## InSiTe3 [P-31m], Sn substituting for Si, 1 in 6
GW (G0W0 from r2SCAN) results
calculated largest spacing between adjacent energy levels near the Fermi level: 0.919 eV
calculated gap between the highest occupied and lowest unoccupied levels: 0.919 eV

## orthorhombic MnAlF5 [Cmcm, no. 63], point defect Fe_Mn, 1 in 6
r2SCANh results
calculated largest spacing between adjacent energy levels near the Fermi level: 3.334 eV
calculated gap between the highest occupied and lowest unoccupied levels: 3.334 eV
total spin moment per cell: 29 Bohr magnetons
maximum atom-resolved spin moment: 4.396 Bohr magnetons

## monoclinic Cd3SSeTe [Cc, no. 9]
DD-RSH-CAM results
calculated largest spacing between adjacent energy levels near the Fermi level: 1.898 eV
calculated gap between the highest occupied and lowest unoccupied levels: 1.898 eV

## rhombohedral ordered In0.6Al0.4Sb [R3m, no. 160], point defect Ga_Al (site 2 of 2), 1 in 8
HSE06 results
calculated largest spacing between adjacent energy levels near the Fermi level: 0.798 eV
calculated gap between the highest occupied and lowest unoccupied levels: 0.798 eV

## orthorhombic Sr2SnO4 [Cmce, no. 64], point defect Ti_Sr, 1 in 8
HSE06 results
calculated largest spacing between adjacent energy levels near the Fermi level: 2.908 eV
calculated gap between the highest occupied and lowest unoccupied levels: 2.908 eV
experimental value: undoped Sr2SnO4 (Cmce): optical gap = 4.6 eV (roughly, at an unstated temperature, by optical absorption)

## MgCu2SiS3Se [Cm]
r2SCAN results
calculated largest spacing between adjacent energy levels near the Fermi level: 1.890 eV
calculated gap between the highest occupied and lowest unoccupied levels: 1.890 eV

## tetragonal Li5PS [P4/mmm, no. 123]
DD-r2SCANH results
calculated largest spacing between adjacent energy levels near the Fermi level: 2.758 eV
calculated gap between the highest occupied and lowest unoccupied levels: 2.758 eV

## Sr3GeO5 [P-43m], neutral O interstitial, 36-atom cell
r2SCAN results
calculated largest spacing between adjacent energy levels near the Fermi level: 3.030 eV
calculated gap between the highest occupied and lowest unoccupied levels: 3.030 eV

## rhombohedral Zn11CdS2Se10 [R3, no. 146], far pair
r2SCAN results
calculated largest spacing between adjacent energy levels near the Fermi level: 1.872 eV
calculated gap between the highest occupied and lowest unoccupied levels: 1.872 eV

## monoclinic CaY2Se4 [P2/m, no. 10], point defect Y_Ca^0, 28-atom cell
HSE06 results
calculated largest spacing between adjacent energy levels near the Fermi level: 1.750 eV
calculated gap between the highest occupied and lowest unoccupied levels: 0.000 eV

## rhombohedral CaTiO3 [R-3, no. 148], point defect N_O, 1 in 24
HSE06 results
calculated largest spacing between adjacent energy levels near the Fermi level: 2.363 eV
calculated gap between the highest occupied and lowest unoccupied levels: 2.363 eV
total spin moment per cell: 1 Bohr magnetons
maximum atom-resolved spin moment: 0.680 Bohr magnetons
experimental value: undoped CaTiO3 (orthorhombic perovskite, Pnma): band gap = 3.62 eV (powder, 300 K, UV-vis diffuse reflectance)

## zinc blende MgSe
PBEsol results
calculated largest spacing between adjacent energy levels near the Fermi level: 2.522 eV
calculated gap between the highest occupied and lowest unoccupied levels: 2.522 eV
experimental value: band gap = 4.05 eV (zinc blende, 300 K)

## MgCd3Sn2O8 [Pm], neutral O interstitial, 56-atom cell
HSE06 results
calculated largest spacing between adjacent energy levels near the Fermi level: 2.426 eV
calculated gap between the highest occupied and lowest unoccupied levels: 2.426 eV

## triclinic PdAg2F5 [P-1, no. 2], point defect V_F^0 (site 3 of 3), 32-atom cell
HSE06 results
remark: doubtful
calculated largest spacing between adjacent energy levels near the Fermi level: 1.950 eV

## orthorhombic ordered Ga0.75Al0.25P0.25Sb0.75 [Pmm2, no. 25], point defect Sn_Al, 1 in 4
HSE06 results
calculated largest spacing between adjacent energy levels near the Fermi level: 0.579 eV
calculated gap between the highest occupied and lowest unoccupied levels: 0.000 eV

## monoclinic ordered SnGe0.5Si1.5N4 [C2/m, no. 12], point defect Pb_Ge, 1 in 4
revPBE0 results
calculated largest spacing between adjacent energy levels near the Fermi level: 2.873 eV
calculated gap between the highest occupied and lowest unoccupied levels: 2.873 eV